LDA gives Ta5W4Co (space group P4/mmm) a density of states within about 0.2 eV of the Fermi level of 0.676 states/eV per atom.
r2SCAN predicts that Hf3CoBi (space group P21/m) has a volume of 20.8 Å³/atom.
r2SCAN gives MnCu2Zn (space group P4/mmm) a density of states within about 0.4 eV of the Fermi level of 0.421 states/eV per atom and a largest spin moment on one atom of 3.731 μB.
MACE-MPA-0 (machine-learned potential) gives RhNi (space group I4₁/amd) an energy of formation of 0.02 eV/atom.
r2SCAN predicts that Hf₂Zr₆ON (space group P4/mmm) (ordered P4/mmm structure with 67% unlike-atom pairs) has a density of 8.276 g/cm³ and a mean distance to the nearest neighbour of 2.448 Å.
r2SCAN gives Cs₂SnPbSe₆ (space group P1) ((001)-plane biaxial strain: +2%) a longest distance from Se to its first shell of neighbours of 2.855 Å.
PET-MAD-S 1.6 (machine-learned potential) gives FrK₂Ag₃Sb₂ (space group R-3m) a shear modulus (Hill average) of 10.38 GPa, a Young's modulus (Hill average) of 26.58 GPa, an elastic constant C11 of 31.92 GPa, an elastic constant C12 of 13.71 GPa, an elastic constant C13 of 14.62 GPa and an elastic constant C33 of 31.79 GPa.
PBEsol predicts that Bi2WO6 (space group C2/m) (-3% biaxial strain in the (100) plane, other dimensions held) (remark: doubtful) has a hole mass (harmonic mean over directions) of 2.181 m_e.
MACE-MPA-0 (machine-learned potential) predicts that BaScP₂O₈ (space group P-3m1) has an elastic constant C44 of 30.28 GPa, a Poisson's ratio (Hill average) of 0.299, a longitudinal speed of sound in a polycrystal of 5.731 km/s, a transverse speed of sound in a polycrystal of 3.070 km/s and an elastic Debye temperature of 407.2 K.
PBEsol predicts that FeNi2Se4 (space group C2/m) (spins parallel) has a net moment of 0.09 μB/atom.
SevenNet-0 (machine-learned potential) predicts that Zn4Hg3Se3Te4 (space group R3m) (+1% biaxial strain in the (0001) plane) has an energy relative to the unstrained cell of 1.129 meV/atom and a mean in-plane stress, positive in tension of 0.602 GPa.
revTPSS predicts that TiNi₃ (space group R-3m) has a density of states within about 0.4 eV of the Fermi level of 0.358 states/eV per atom.
rSCAN predicts that PdCu (space group R-3m) has a density of states within about 0.2 eV of the Fermi level of 0.444 states/eV per atom and a mean Fermi velocity of 6.576 10⁵ m/s.
rev-vdW-DF2 gives LaH₂Br (space group R-3m) (constrained to the LaH₂I lattice) a computed smallest direct gap of 2.781 eV.
HSE06 gives TiNb₃W₃Al (space group R3) (ε = +1.5% along [11-20], all other strain components zero) a density of states within about 0.2 eV of the Fermi level of 0.399 states/eV per atom, an energy relative to the unstrained cell of 4.125 meV/atom and a uniaxial stress, positive in tension of 5.271 GPa.
r2SCAN predicts that HfAu₈ (space group I4/mmm) has a density of states within about 0.2 eV of the Fermi level of 0.419 states/eV per atom.
HSE06 predicts that CaBAsO₅ (space group P3₁21) has a computed band gap of 5.17 eV.
r2SCAN gives InAl2AsSb2 (space group Cm) an energy of formation of -0.33 eV/atom.
PBEsol gives thortveitite-type magnesium diarsenate (ε_[010] = +1%, uniaxial) a computed smallest direct gap of 3.169 eV.
PET-OMat-S (machine-learned potential) predicts that PdCu₂Li₂ (space group R-3m) has an elastic constant C44 of 19.69 GPa, a Poisson's ratio (Hill average) of 0.351, a longitudinal speed of sound in a polycrystal of 4.010 km/s, a transverse speed of sound in a polycrystal of 1.923 km/s and an elastic Debye temperature of 276.2 K.
SevenNet-0 (machine-learned potential) gives Ta₄Ru₃Co (space group I4/mmm) a lowest optical phonon at the zone centre (negative if imaginary) of -74.35 cm⁻¹.
r2SCAN gives BaLa2MgS5 (space group I4/mcm) a volume of 24.9 Å³/atom.
PBEsol gives ordered Zr₂CuZn₀.₇₅Hg₀.₂₅ (space group Immm) (constrained to the Zr₈Au₄Zn₃Hg lattice) a density of states within about 0.4 eV of the Fermi level of 1.007 states/eV per atom.
AM05 gives cubic Laves phase Au₂Pb a volume of 20.9 Å³/atom. Measurements on it find a volume of 20.75 Å³/atom (diffraction).
EAM (force field) predicts that Ta₃W₂Co (space group Cmmm) (remark: without LO-TO splitting) has a top optical phonon of 210 cm-1.
HSE06 predicts that Cu₂HgGeSTe₃ (space group Cm) (remark: doubtful) has a computed band gap of 0.35 eV.
mBEEF gives Al₂Se₃S₂ (space group Cm) (constrained to the In₂Se₃S₂ lattice) a computed smallest direct gap of 1.776 eV.
rSCAN gives SrCaAu2Ga2 (space group P-3m1) (-2% uniaxial strain along [0001]) (remark: doubtful: the k-mesh, or the interpolation on it, may be too coarse) a density of states within about 0.2 eV of the Fermi level of 0.526 states/eV per atom.
PBEsol gives Fe₂PtPd (space group Pmmm) an energy of formation of -0.12 eV/atom.
BLYP predicts that AgIn₈ (space group I4/mmm) (under 4 GPa pressure) has a density of states within about 0.2 eV of the Fermi level of 0.422 states/eV per atom.
r2SCAN predicts that Y₃Au₂Mg₃ (space group P-62m) has a density of 6.124 g/cm³, a mean distance to the nearest neighbour of 3.039 Å, a lattice constant a of 7.855 Å, a lattice constant c of 3.723 Å and a mean distance from the Mg site to its 12 nearest neighbours of 3.352 Å.
PBEsol gives MnCo₃Pt₂Ni₂ (space group P-4m2) a net moment of 1.31 μB/atom.